Simulation summary

DFT (r2SCAN) predicts that Pt₂RuNiSi₄ (Pm, monoclinic) has a ρ of 9.845 g/cm3, a mean nearest-neighbour distance of 2.370 Å, a lattice parameter a of 5.412 Å, a unit-cell parameter b of 3.430 Å, a cell parameter along the c axis of 6.018 Å and an angle between the a and c axes of the conventional cell of 90.51 degrees.
CAM-B3LYP+SOC gives C₄H₆N₂Te₂Ge (Pmmn, orthorhombic) (at 2 GPa) a calculated smallest direct gap of 5.702 eV.
DFT (LDA) gives Sn₂Te₃ (R3̄m, rhombohedral) (+3% (0001) biaxial strain) a mean atomic volume of 30.8 Å³/atom.
In experiments on SnSe (Fm-3m), the volume is 27.27 Å³/atom (diffraction). r2SCAN+rVV10 gives β-SnSe a mean atomic volume of 26.4 Å³/atom.